According to DFT-HSE06, Li2MgCdN2 [R3m, No. 160] has a calculated minimum direct energy gap of 1.363 eV.
At the TPSSh level, PtS [P42/m, No. 84] (-3% uniaxial strain along [110]) shows a calculated minimum direct energy gap of 0.983 eV. Experimentally, unstrained PtS (P42/mmc) has an optical gap of 0.8 eV (298 K).
At the DFT (LDA) level, CdZn3S4 [Amm2] shows a calculated minimum direct energy gap of 1.605 eV. When Cd0.25Zn0.75S (alloy, P63mc) is measured, the band gap is 3.2 eV (film, optical absorption).
At the revPBE0 level, GaS [R-3m, No. 166] (-1% uniaxial strain along [11-20]) shows a calculated minimum direct energy gap of 3.474 eV. Experiment gives GaS (3-layer polytype, R-3m) a band gap of 2.55 eV (film, room-temperature photoluminescence).
According to B3LYP, CaOsRuO6 [P312, No. 149] (remark: doubtful) has a calculated minimum direct energy gap of 1.845 eV and a maximum spin magnetic moment on a single atom of 1.471 Bohr magnetons.
At the PBE0 level, In2GaP3 [P3m1, No. 156] shows a calculated minimum direct energy gap of 2.043 eV.
According to RS-DDH, Au2SiSe3 [Cc, No. 9] has a calculated minimum direct energy gap of 2.041 eV.
According to DFT-r2SCAN, Cs2TiSe3 [Cmcm, No. 63] (+2% biaxial strain in the (010) plane, other dimensions held) has a calculated minimum direct energy gap of 1.379 eV.